DFT results

According to GGA-PBEsol, Al2C (space group P63/mmc) has a formation energy of 0.0 eV per atom.
At the SG4 level, Pb7S5Se2 (space group P-1) (remark: doubtful: the gap is so narrow that the bands may be inverted) shows a hole mass (harmonic mean over directions) of 0.119 m_e.
At the r2SCAN+rVV10 level, Pt_Mg^0 (site 3 of 3) in Mg5MnPt6 (space group Immm) (24-atom cell) shows a density of states within about 0.4 eV of the Fermi level of 0.283 states/eV per atom, a spin polarisation near the Fermi level of 2.17 %, a net spin moment of the cell of 9.29 μB and a largest spin moment on one atom of 4.184 μB.
At the TASK level, Ga_Mg (site 1 of 2) in Mg3MoN4 (space group Pmn21) (1 in 12) shows a net spin moment of the cell of 1 μB and a largest spin moment on one atom of 0.271 μB.
At the HSE level, a (110)-oriented slab of Ta3Nb4Rh (about 9 Å thick, with Zr for the outermost Nb) shows a density of states within about 0.2 eV of the Fermi level of 0.935 states/eV per atom.
At the GGA-PBEsol level, HfZr2Ti5N8 (space group R3m) shows a density of states within about 0.4 eV of the Fermi level of 0.387 states/eV per atom.
At the MACE-MPA-0 (machine-learned potential) level, P_S (next to 4 Sn and 2 Sr) in SrSnS2 (space group Pmc21) (1 in 16) shows a substitution energy of 1.5 eV.
At the GGA-PBEsol level, Sc6Te4S (space group C2/m) shows a bulk modulus of 59 GPa.
According to r²SCAN, the (10-10) facet of AlSiO3 (space group P-31m) (12.3 Å film) has a computed smallest direct gap of 4.415 eV.
According to HSE12s, P substituting for O (site 2 of 4) in SrCaRu2O6 (space group Amm2) (1 in 18) has a density of states within about 0.4 eV of the Fermi level of 0.221 states/eV per atom.
At the GGA-PBEsol level, the (010) facet of CdGePAs (space group Cc) (12.4 Å film) shows an ionization potential of 5.2 eV.
At the HSE12s level, the (001) facet of Sr3SiO (space group Pnma) (14.1 Å film) shows a computed smallest direct gap of 0.343 eV. In the lab, bulk Sr3SiO (Pnma) shows a band gap of 0.84 eV (powder, diffuse reflectance).
According to LDA, Cu3Au-type NbIr3 has a density of states within about 0.4 eV of the Fermi level of 0.439 states/eV per atom.
According to HSE, the (010) surface of CaHOAt (space group C2/m) (10.4 Å film) has a surface energy of 0.3 J/m².
According to HSEsol+SOC, the (110) facet of WIr2Ga (space group P4/mmm) (6.0 Å film) has a density of states within about 0.2 eV of the Fermi level of 0.545 states/eV per atom.
According to HSE, Y2NiN2 (space group I4/mmm) (remark: doubtful: it includes the strain energy of another functional's geometry) has a formation energy of -1.4 eV per atom.
According to r²SCAN, Al_Ni in HfNiP (space group P-6m2) (1 in 12) has a substitution energy of 2.1 eV.
At the rMS-RPBEl level, Ag_Ir in Ir4Cu (space group I4/m) (3.12% Ag) shows a density of states within about 0.4 eV of the Fermi level of 0.920 states/eV per atom.
According to HSEsol, Te_Se in stannite-type Cu2HgSnSe4 (1 in 16) has a computed widest gap near the Fermi level of 0.331 eV and a computed gap between filled and empty levels of 0.331 eV. In the lab, undoped Cu2HgSnSe4 (tetragonal, I-42m) shows a band gap of 0.17 eV.
At the SCAN+rVV10 level, the (100) facet of In2AlAs2Sb (space group I-4m2) (4.3 Å film) shows an ionization potential of 4.9 eV.
According to r2SCAN+D3(BJ)-ATM, the (100) facet of Mg2ScSn3 (space group Cmmm) (4.5 Å film) has a surface energy of 0.9 J/m².
At the r²SCAN level, Sb_Mg in orthorhombic magnesium silicon nitride (space group Pna21) (1 in 8) shows a lattice constant a of 5.301 Å, a lattice constant b of 6.544 Å, a lattice constant c of 5.070 Å, a mean distance from the doped site to its 4 nearest neighbours of 2.407 Å and a change in volume per atom of 3.700 %.
At the BEEF-vdW level, a 2D form of CoSb2O3Br2 shows a largest spin moment on one atom of 2.527 μB.
At the GGA-PBEsol level, Ga_Zn (site 1 of 2) in MgTiRh4Zn2 (space group P4/mmm) (1 in 8) shows a density of states within about 0.4 eV of the Fermi level of 0.380 states/eV per atom.